Calculated properties

formula, space group, system, method, remark, result, measured
CdZn4Te5, P3m1, -2% biaxial strain in the (0001) plane, DFT (r2SCAN), -, strain energy 7.454 meV per atom; mean in-plane stress (negative in compression) -2.062 GPa, -
HfPt2Au, I4/mmm, +1% biaxial strain in the (001) plane, DFT (r2SCAN), -, calculated band gap Eg 0.00 eV, -
InSnTe3, P-31m, -, optPBE-vdW, -, formation enthalpy -0.18 eV per atom, -
MgAlGaSnAs4, I-4, at 1 GPa, MACE-MPA-0 (machine-learned potential), -, volume 25.6 Å³/atom, -
LiTiCu4, F-43m, -, PET-OMAD-S (machine-learned potential), -, modulus of rigidity (Hill average) 56.36 GPa; E_VRH 146.1 GPa; elastic tensor component C11 174.1 GPa; elastic tensor component C12 92.05 GPa; elastic tensor component C44 69.72 GPa; Hill-averaged Poisson ratio 0.296, -
Be2SSe, I-42d, at 15 GPa, PET-OMat-S (machine-learned potential), -, "κl,avg (300 K) 82.08 W/mK; lattice thermal conductivity κ⊥ (normal to c) at 300 K 83.14 W/mK; lattice thermal conductivity κL along c at 300 K 79.94 W/mK; average lattice thermal conductivity of the isotopically pure crystal at 300 K 104.9 W/mK", -
Au2ZnSiS4, Pmn21, -, DFT (PBEsol), -, calculated minimum direct band gap 1.423 eV, -
Sc2Pt3Zn, P-3m1, -, SG4, -, DOS near EF (about ±0.2 eV) 0.509 states/eV per atom, -
Na4H3F, I4/mmm, -, r2SCAN+SOC, -, volume 13.3 Å³/atom, -
marcasite-type ruthenium dinitride, -, "+4.5% uniaxial strain along [001], other dimensions held", r2SCAN-L, -, strain energy 21.97 meV per atom; axial stress under uniaxial loading (tensile positive) 16.68 GPa, -
KNa2BiO4, I-42m, -, hybrid DFT (HSE06), -, calculated band gap Eg 3.25 eV, -
tin dioxide, P21, -, DFT (r2SCAN), -, calculated minimum direct band gap 2.796 eV, SnO2 (P42/mnm): band gap 3.6 eV (0 K)
ScGaAl2N4, P-42m, -4.5% uniaxial strain along [001], hybrid DFT (HSE06), -, calculated minimum direct band gap 4.665 eV, -
3R-tungsten disulfide, -, +4.5% shear strain between [11-20] and [0001], MACE-MPA-0+D3(BJ) (machine-learned potential), without LO-TO splitting, highest optical phonon frequency at Γ 428 cm-1, "WS2 (P63/mmc): highest zone-centre phonon 438 cm⁻¹ (at 300 K, by infrared reflectance, on a pressed pellet)"
K2Li2ZrSe4, C222, -, DFT (r2SCAN), -, formation enthalpy -1.49 eV per atom, -
IrRh2, P-3m1, -, DFT (LDA), -, volume 13.5 Å³/atom, -
Ba2MnTeO6, Fm-3m, -, hybrid DFT (HSE06), not the ground state, wavenumber of the lowest-lying optical phonon at the Brillouin zone centre (negative if imaginary) 99.30 cm-1, -
WPd3, I4/mmm, at 2.5 GPa, DFT (LDA), -, calculated band gap Eg 0.00 eV, -
Ti2NbSn, P4/mmm, -, PET-OMat-S (machine-learned potential), -, elastic tensor component C44 64.01 GPa; Hill-averaged Poisson ratio 0.305; vL (polycrystal) 5.204 km s⁻¹; transverse elastic wave velocity in the polycrystal 2.757 km s⁻¹; Debye temperature ΘD from the average sound velocity 347.4 K, -
Ir4Ga3Ge, P4/mmm, on the lattice of Co4Ga3Ge, SevenNet-l3i5 (machine-learned potential), -, wavenumber of the lowest-lying optical phonon at the Brillouin zone centre (negative if imaginary) 47.54 cm-1, -
BN, F-43m, -, hybrid DFT (HSE06), -, calculated band gap Eg 5.82 eV, band gap 6.4 eV (cubic)
antiperovskite Sr3SnO, Pm-3m, -2.4% biaxial strain in the (001) plane, MACE-MPA-0 (machine-learned potential), -, strain energy 10.50 meV per atom; mean in-plane stress (negative in compression) -2.691 GPa, -
Ba3La, Pm-3m, -, DFT (r2SCAN), doubtful, electrical resistivity at 300 K 220.8 uOhm cm, -
Hg2Zn2S3Se, P3m1, -, PET-OMat-S (machine-learned potential), -, bulk modulus B0 54 GPa, -
antiperovskite manganese copper nitride, -, -, hybrid DFT (HSE06), not the ground state, DOS near EF (about ±0.2 eV) 0.125 states/eV per atom; electron spin polarization in an energy window around EF -40.33 %; maximum local spin moment 3.652 μ_B, "Mn3CuN (tetragonal, P4/mmm): ordered moment 1.12 μB (for Mn, Mn III site, approximate)"
TiMoRuPt, Pmmm, -, hybrid DFT (HSE06), -, DOS near EF (about ±0.2 eV) 0.789 states/eV per atom; Fermi velocity averaged over the Fermi surface 5.356 10⁵ m/s, -
Ba4N2BrI, R-3m, -, DFT (r2SCAN), -, hole eff. mass (directional harmonic avg.) 1.614 mₑ, -
RbBeAs, P-6m2, -, PET-OMAD-S (machine-learned potential), without LO-TO splitting, highest optical phonon frequency at Γ 527 cm-1, -
antimony selenide, P-1, on the lattice of Sb2S3, HSE06+D3(BJ), -, calculated band gap Eg 1.48 eV, unstrained Sb2Se3 (Pnma): band gap 1.15 eV
AgCu2Sn2, P-6m2, -, DFT (r2SCAN), -, DOS near EF (about ±0.2 eV) 0.352 states/eV per atom; direction-averaged Drude plasma frequency 6.663 eV; in-plane Drude plasma frequency 6.875 eV; c-axis Drude plasma frequency 6.218 eV; direction-averaged ρλ 11.10 10⁻¹⁶ Ω m²; ab-plane ρ × λ 10.83 10⁻¹⁶ Ω m², -
PdAg7, Fm-3m, on the lattice of PdZn7, DFT (PBEsol), -, DOS near EF (about ±0.2 eV) 0.236 states/eV per atom, -
chalcopyrite AgTlSe2, -, -2.25% biaxial strain in the (100) plane, PET-OMAD-S (machine-learned potential), -, strain energy 3.626 meV per atom; mean in-plane stress (negative in compression) -0.874 GPa, -